{"formula": "Pb6OSe5", "sg": "C2/m", "xc": "SevenNet-0 (machine-learned potential)", "Hill shear modulus [GPa]": 13.50, "Hill Young's modulus E_H [GPa]": 34.62}
{"formula": "Tl2MnGeTe4", "sg": "I-42m", "xc": "PET-OMat-S (machine-learned potential)", "formation energy from the elements [eV per atom]": -0.2}
{"formula": "spinel cobaltosic oxide", "xc": "PBEsol", "remark": "doubtful: a reported test of magnetic order or of stability may not show what is said of it", "net spin moment [μB per atom]": 0.4}
{"formula": "Mn2AsBr", "sg": "P3m1", "case": "at 2 GPa", "xc": "rVV10", "volume per atom [Å³/atom]": 22}
{"formula": "GeBi3SbTe7", "sg": "P3m1", "case": "+2.4% uniaxial strain parallel to [11-20]", "xc": "LDA", "computed E_g (direct) [eV]": 0.203}
{"formula": "ScGaN2", "sg": "P3m1", "xc": "PET-OMat-S (machine-learned potential)", "formation energy from the elements [eV per atom]": -1.0}
{"formula": "BiSb3SeTe5", "sg": "Cm", "xc": "PBE+D3(BJ)", "a-axis length [angstrom]": 15.14, "b-axis lattice constant [angstrom]": 4.215, "cell length c [angstrom]": 9.614, "ρ_calc [g/cm^3]": 7.012, "mean nearest-neighbour distance [angstrom]": 2.866, "conventional-cell β [°]": 94.71}
{"formula": "strontium tin titanium oxide (Sr3SnTi2O9)", "sg": "P4/mmm", "xc": "PBE+U", "computed E_g (direct) [eV]": 2.774}
{"formula": "Zr3Si3N8", "sg": "R3", "xc": "PBEsol", "remark": "doubtful", "harmonic average of the effective mass of holes over crystal directions [m_e]": 1.502}
{"formula": "GaBNAs", "sg": "P-6m2", "xc": "PBE+D3(BJ)", "lowest zone-center optical phonon frequency (negative if imaginary) [1/cm]": 23.50}
{"formula": "filled skutterudite LaFe4P12", "case": "biaxially strained by +2.25% in the (001) plane, cell otherwise fixed", "xc": "PBEsol", "mean nearest-neighbour distance [angstrom]": 2.293, "minimum first-shell distance around La [angstrom]": 2.982, "maximum distance from La to its first-shell neighbors [angstrom]": 3.403}
{"formula": "HgBa2Ca2Zn3O8", "sg": "P4/mmm", "xc": "PBEsol", "volume per atom [Å³/atom]": 15}
{"formula": "magnesium zinc oxide (MgZnO2)", "sg": "P-4m2", "xc": "WC", "computed E_g (direct) [eV]": 1.865, "lab value": "MgZnO2 (alloy, P63mc): band gap = 4.5 eV (film)"}
{"formula": "Hf3GeO8", "sg": "C2/m", "xc": "PBE0@PBE", "computed bandgap energy [eV]": 5.0}
{"formula": "rock-salt barium monoselenide", "sg": "Fm-3m", "case": "+3.6% uniaxial strain parallel to [111]", "xc": "PBEsol", "volume per atom [Å³/atom]": 36, "lab value": "unstrained BaSe (Fm-3m): volume = 35.94 Å³/atom (diffraction)"}
{"formula": "ilmenite sodium metaantimonate", "case": "+1% equibiaxial strain in (0001)", "xc": "r²SCAN", "volume per atom [Å³/atom]": 13, "lab value": "unstrained NaSbO3 (R-3): volume = 12.92 Å³/atom (diffraction)"}